DFT results

formula & space group & system & theory & remark & ionisation energy [eV] & expt. \\
\hline
BiSeTeTl(11-20) slab & R3m, rhombohedral & 8.7-Å-thick slab & DFT-PBEsol & - & 4.62 & - \\
ordered CdSe₀.₅S₀.₅(100) slab & Pmn2₁, orthorhombic & 4.3-Å-thick slab & RPBE & - & 5.75 & - \\
SnSiGe2 & Pmn21 & (100) surface, 10.3 Å film, hydrogen-capped & DFT-PBEsol & - & 4.46 & - \\
BiSSb₃SeTe₄ & - & isolated sheet & DFT (LDA) & - & 5.23 & - \\
InSb₂ScTe₆ & - & neutral indium on the antimony site (In_Sb) (site 1 of 2) in a sheet, 20-atom supercell & DFT-PBE & doubtful & 5.00 & - \\
alpha-GeSe & - & isolated sheet, number of layers: 1 & RPBE & - & 4.39 & GeSe (orthorhombic layered, Pnma): ionisation energy 5.48 eV (XPS) \\
PdPtS₂Se₂(001) slab & P2₁/c, monoclinic & 11.2-Å-thick slab & DFT-PBE & - & 5.03 & - \\
CdGeI₄ & Pm, monoclinic & isolated sheet, number of layers: 1 & DFT (LDA) & - & 6.11 & - \\
Re3Se4Cl & P-1 & sheet, 1 layer & r2SCAN+rVV10 & - & 6.61 & - \\
BCaGeP & - & (100)-oriented film, ~8 Å thick, indexed on the ordered crystal's axes, outermost Ge replaced by Zr & DFT-PBE & - & 3.24 & - \\
zinc-blende AlP(110) slab & F-43m, cubic & 15.6-Å-thick slab & DFT-PBEsol & - & 5.71 & - \\
alpha-quartz O₂Si(0001) slab & P3₂21, trigonal & 12.7-Å-thick slab & DFT-PBEsol & - & 8.37 & O2Si (amorphous): ionisation energy 9.4 eV \\